Computed values

Crystal  Symmetry  Method  Remark  Result  lab value
TeZn  -  DFT (LDA)  -  Hill shear modulus 26.35 GPa; VRH-averaged elastic modulus E 68.31 GPa; C11 78.48 GPa; C12 44.50 GPa; C44 35.37 GPa  shear modulus = 23 GPa (polycrystal, 298 K), Young's modulus = 61.3 GPa (bulk sample, nanoindentation), C11 = 71.3 GPa (300 K), C12 = 40.7 GPa (300 K), C44 = 31.2 GPa (cubic)
N₂OSiZr  Cc, #9  SevenNet-0+D3(BJ) (machine-learned potential)  -  Hill shear modulus 40.40 GPa; VRH-averaged elastic modulus E 108.6 GPa; VRH Poisson's ratio 0.344; polycrystalline P-wave velocity 7.002 km/s; transverse elastic wave velocity in the polycrystal 3.414 km/s; Debye characteristic temperature from elastic data 456.5 K  -
YLu2AlN4  R3m  SevenNet-l3i5 (machine-learned potential)  -  Hill shear modulus 90.85 GPa; VRH-averaged elastic modulus E 233.0 GPa; C11 298.4 GPa; C12 138.9 GPa; C13 96.80 GPa; C33 345.9 GPa  -
L10 AgAu  P4/mmm, #123  DFT-PBE  -  Hill shear modulus 27.23 GPa; VRH-averaged elastic modulus E 75.68 GPa; ħω_p (directional average) 8.397 eV; Drude plasma frequency for light polarized in the basal plane 8.525 eV; bare c-axis plasma frequency ωp,c 8.134 eV; ρ0λ averaged over transport directions 9.276 10⁻¹⁶ Ω m²  Au0.5Ag0.5 (alloy, Fm-3m): plasma energy = 9.02 eV (film, Drude term of a Drude plus two-critical-point model)
C  Fd-3m  rVV10  -  Hill shear modulus 511.2 GPa; VRH-averaged elastic modulus E 1093 GPa; total energy with respect to the R3̄m structure (form 1) 150.6 meV per atom; VRH Poisson's ratio 0.069; Vickers hardness (empirical model) 77.19 GPa  shear modulus = 535.7 GPa (diamond, 298 K, isotropic average), Young's modulus = 1200 GPa (diamond, approximate value), Poisson's ratio = 0.07 (diamond, 298 K), Vickers hardness = 96 GPa (diamond)
LiInTe2  P3m1  DFT-PBEsol  doubtful  Hill shear modulus 7.68 GPa; VRH-averaged elastic modulus E 20.85 GPa; C11 41.97 GPa; C12 26.97 GPa; C13 13.39 GPa; C33 33.95 GPa  -
N₂VW  Pmm2, #25  SevenNet-l3i5 (machine-learned potential)  -  Hill shear modulus 97.77 GPa; VRH-averaged elastic modulus E 269.3 GPa; VRH Poisson's ratio 0.377; polycrystalline P-wave velocity 6.636 km/s; transverse elastic wave velocity in the polycrystal 2.945 km/s; Debye characteristic temperature from elastic data 464.3 K  -
C₂SiZr  P3m1, #156  PET-MAD-S 1.6 (machine-learned potential)  -  Hill shear modulus 70.48 GPa; VRH-averaged elastic modulus E 185.0 GPa; C11 300.2 GPa; C12 81.99 GPa; C13 86.90 GPa; C33 377.7 GPa  -